In the lab, unstrained RuSi (P213) shows a band gap of 0.26 eV (electrical transport). PBE0 gives FeSi-type ruthenium monosilicide (+0.75% biaxial strain in the (001) plane) (remark: doubtful: the step to a band edge, which was taken from another method's bands, may not hold here) a theoretical direct band gap of 1.434 eV. PET-MAD-S 1.6 (machine-learned potential) gives MgGa2SiO6 (space group P-6m2) (at 1.5 GPa) a volume per atom of 10.0 A^3/atom. As measured, unstrained GaAsO4 (P3121) has a volume of 13.63 Å³/atom (293 K, diffraction). SevenNet-0 (machine-learned potential) predicts that quartz-type gallium(III) arsenate (-0.8% uniaxial strain along [11-20]) has a volume per atom of 14.5 A^3/atom. PBE+D4+SOC gives cadmium zinc sulfide (CdZnS2) (space group P-4m2) a direction-averaged hole mass m_h (harmonic mean) of 0.402 m_e.